First-principles data

[PET-MAD-S 1.6 (machine-learned potential)] cubic Cs₂I₆Sn (Fm-3m): polycrystalline longitudinal sound velocity = 1.843 km/s, aggregate shear-wave velocity VS = 0.975 km/s, Debye temperature derived from elastic moduli = 91.28 K
[DFT (PBEsol)] CuAu-ordered Ga₀.₅Al₀.₅N, +0.8% biaxial strain in the (001) plane: polycrystalline longitudinal sound velocity = 8.461 km/s, aggregate shear-wave velocity VS = 4.855 km/s, Debye temperature derived from elastic moduli = 722.0 K
[DFT (PBEsol)] cubic AlB₃N₄ (P-43m): polycrystalline longitudinal sound velocity = 13.62 km/s, aggregate shear-wave velocity VS = 8.382 km/s, Debye temperature derived from elastic moduli = 1442 K
[PET-OMAD-S (machine-learned potential)] rock-salt CTa: polycrystalline longitudinal sound velocity = 5.934 km/s, aggregate shear-wave velocity VS = 3.267 km/s, Debye temperature derived from elastic moduli = 488.4 K [measured: Debye temperature 573 K (from elastic constants, per gram-atom of alloy)]
[PET-OMAD-S (machine-learned potential)] PdAs2 (Pa-3): polycrystalline longitudinal sound velocity = 4.934 km/s, aggregate shear-wave velocity VS = 2.638 km/s, Debye temperature derived from elastic moduli = 335.1 K
[DFT (PBEsol)] tetragonal ordered Sn₀.₅Ge₀.₅O₂ (I-4m2), -1.5% biaxial strain in the (100) plane: polycrystalline longitudinal sound velocity = 6.616 km/s, aggregate shear-wave velocity VS = 3.245 km/s, Debye temperature derived from elastic moduli = 474.9 K
[PET-OMAD-S (machine-learned potential)] Heusler ScNi2Sn (Fm-3m): polycrystalline longitudinal sound velocity = 5.098 km/s, aggregate shear-wave velocity VS = 2.622 km/s, Debye temperature derived from elastic moduli = 356.8 K
[DFT (PBEsol)] cubic NiP₂ (Pa-3): polycrystalline longitudinal sound velocity = 7.709 km/s, aggregate shear-wave velocity VS = 4.499 km/s, Debye temperature derived from elastic moduli = 630.1 K
[DFT (PBEsol)] Sr2NH (R-3m), +2.4% uniaxial strain along [11-20]: polycrystalline longitudinal sound velocity = 4.523 km/s, aggregate shear-wave velocity VS = 2.756 km/s, Debye temperature derived from elastic moduli = 337.1 K
[PET-OMAD-S (machine-learned potential)] Ir2P (Fm-3m): polycrystalline longitudinal sound velocity = 5.027 km/s, aggregate shear-wave velocity VS = 2.361 km/s, Debye temperature derived from elastic moduli = 327.2 K
[DFT (PBEsol)] rock-salt BaSe: polycrystalline longitudinal sound velocity = 3.719 km/s, aggregate shear-wave velocity VS = 2.111 km/s, Debye temperature derived from elastic moduli = 213.3 K
[DFT (PBEsol)] ScInN2 (R3m), +2.25% uniaxial strain along [11-20]: polycrystalline longitudinal sound velocity = 6.144 km/s, aggregate shear-wave velocity VS = 2.950 km/s, Debye temperature derived from elastic moduli = 401.9 K
[PET-OMAD-S (machine-learned potential)] CaO, at 8 GPa: polycrystalline longitudinal sound velocity = 8.420 km/s, aggregate shear-wave velocity VS = 4.842 km/s, Debye temperature derived from elastic moduli = 686.1 K [measured: CaO (Fm-3m) at ambient pressure: Debye temperature 671 K (300 K, from elastic constants); CaO (rock salt, Fm-3m) at ambient pressure: longitudinal speed of sound 8.15 km/s (polycrystal), transverse speed of sound 4.92 km/s (298 K, Hill average of single-crystal constants, ultrasonic pulse)]
[PET-OMAD-S (machine-learned potential)] L12 Pt₃Sc (Pm-3m): polycrystalline longitudinal sound velocity = 4.400 km/s, aggregate shear-wave velocity VS = 2.375 km/s, Debye temperature derived from elastic moduli = 317.1 K
[DFT (PBEsol)] tetragonal ordered Ga₀.₂₅Al₀.₇₅N (I-42m), -4.5% biaxial strain in the (100) plane: polycrystalline longitudinal sound velocity = 9.438 km/s, aggregate shear-wave velocity VS = 4.971 km/s, Debye temperature derived from elastic moduli = 763.2 K
[DFT (PBE)] rock-salt ClLi (Fm-3m): polycrystalline longitudinal sound velocity = 5.363 km/s, aggregate shear-wave velocity VS = 3.145 km/s, Debye temperature derived from elastic moduli = 403.3 K [measured: longitudinal speed of sound 5.273 km/s (rock salt, 295 K, Hill average of measured single-crystal constants, ultrasonic pulse), transverse speed of sound 3.052 km/s (rock salt, 295 K, Hill average of measured single-crystal constants, ultrasonic pulse), Debye temperature 422 K (calorimetric, low-temperature limit)]
[DFT (PBEsol)] rhombohedral Al₃BaH₃Si₃Sr₂ (R3): polycrystalline longitudinal sound velocity = 5.629 km/s, aggregate shear-wave velocity VS = 3.478 km/s, Debye temperature derived from elastic moduli = 427.6 K
[MACE-MPA-0 (machine-learned potential)] cubic AlLi₂Ti (Fm-3m): polycrystalline longitudinal sound velocity = 6.978 km/s, aggregate shear-wave velocity VS = 4.551 km/s, Debye temperature derived from elastic moduli = 607.3 K
[DFT (PBEsol)] tetragonal C₄Si₃Ti (P-4m2), -2% biaxial strain in the (001) plane: polycrystalline longitudinal sound velocity = 9.721 km/s, aggregate shear-wave velocity VS = 4.750 km/s, Debye temperature derived from elastic moduli = 721.0 K
[DFT (PBEsol)] cubic ordered Cs₀.₇₅K₀.₂₅I (Pm-3m): polycrystalline longitudinal sound velocity = 2.132 km/s, aggregate shear-wave velocity VS = 1.132 km/s, Debye temperature derived from elastic moduli = 99.99 K
[DFT-LDA] trigonal Mg₂TlY₃ (P-3m1): polycrystalline longitudinal sound velocity = 4.054 km/s, aggregate shear-wave velocity VS = 2.234 km/s, Debye temperature derived from elastic moduli = 252.7 K
[DFT (PBEsol)] rhombohedral AlBP₂ (R3m), -1% biaxial strain in the (11-20) plane: polycrystalline longitudinal sound velocity = 8.919 km/s, aggregate shear-wave velocity VS = 5.226 km/s, Debye temperature derived from elastic moduli = 690.8 K
[PET-OMat-S (machine-learned potential)] rock-salt SbSc: polycrystalline longitudinal sound velocity = 4.430 km/s, aggregate shear-wave velocity VS = 2.422 km/s, Debye temperature derived from elastic moduli = 272.9 K
[PET-OMAD-S (machine-learned potential)] W7Ta (Pm-3): polycrystalline longitudinal sound velocity = 4.881 km/s, aggregate shear-wave velocity VS = 2.542 km/s, Debye temperature derived from elastic moduli = 334.8 K
[DFT (PBEsol)] zinc-blende InP (F-43m), +2% biaxial strain in the (110) plane: polycrystalline longitudinal sound velocity = 4.662 km/s, aggregate shear-wave velocity VS = 2.616 km/s, Debye temperature derived from elastic moduli = 292.2 K [measured: unstrained InP (F-43m): longitudinal speed of sound 5.13 km/s, Debye temperature 322 K (calorimetric, low-temperature specific heat); unstrained InP (zincblende, F-43m): transverse speed of sound 3.103 km/s (300 K, one of two shear modes)]
[DFT (PBEsol)] ClNa: polycrystalline longitudinal sound velocity = 4.588 km/s, aggregate shear-wave velocity VS = 2.633 km/s, Debye temperature derived from elastic moduli = 310.6 K [measured: longitudinal speed of sound 4.56 km/s (Voigt-Reuss-Hill average of measured elastic constants), transverse speed of sound 2.603 km/s (rock salt, 295 K, Hill average of measured single-crystal constants, ultrasonic pulse), Debye temperature 320 K (calorimetric, limit T to 0 K)]
[DFT (PBEsol)] Ti2MoB6 (R-3m): polycrystalline longitudinal sound velocity = 10.51 km/s, aggregate shear-wave velocity VS = 6.665 km/s, Debye temperature derived from elastic moduli = 1074 K
[PET-OMAD-S (machine-learned potential)] cubic FeNbSb (F-43m), at 6 GPa: polycrystalline longitudinal sound velocity = 5.833 km/s, aggregate shear-wave velocity VS = 2.976 km/s, Debye temperature derived from elastic moduli = 390.1 K [measured: FeNbSb (F-43m) at ambient pressure: Debye temperature 375 K (polycrystal, calorimetric, C/T vs T² fit below 11 K)]
[PET-OMAD-S (machine-learned potential)] cubic Ag₂LiSi (Fm-3m): polycrystalline longitudinal sound velocity = 4.298 km/s, aggregate shear-wave velocity VS = 2.130 km/s, Debye temperature derived from elastic moduli = 290.8 K
[PET-OMAD-S (machine-learned potential)] cubic BMgNi₃ (Pm-3m): polycrystalline longitudinal sound velocity = 6.158 km/s, aggregate shear-wave velocity VS = 3.137 km/s, Debye temperature derived from elastic moduli = 468.5 K
[DFT-LDA] rhombohedral AlB₆Ti₂ (R-3m): polycrystalline longitudinal sound velocity = 11.52 km/s, aggregate shear-wave velocity VS = 7.369 km/s, Debye temperature derived from elastic moduli = 1197 K
[DFT (PBEsol)] T2-MgAl2C2 (P-3m1), -1% uniaxial strain along [11-20]: polycrystalline longitudinal sound velocity = 9.482 km/s, aggregate shear-wave velocity VS = 5.667 km/s, Debye temperature derived from elastic moduli = 831.2 K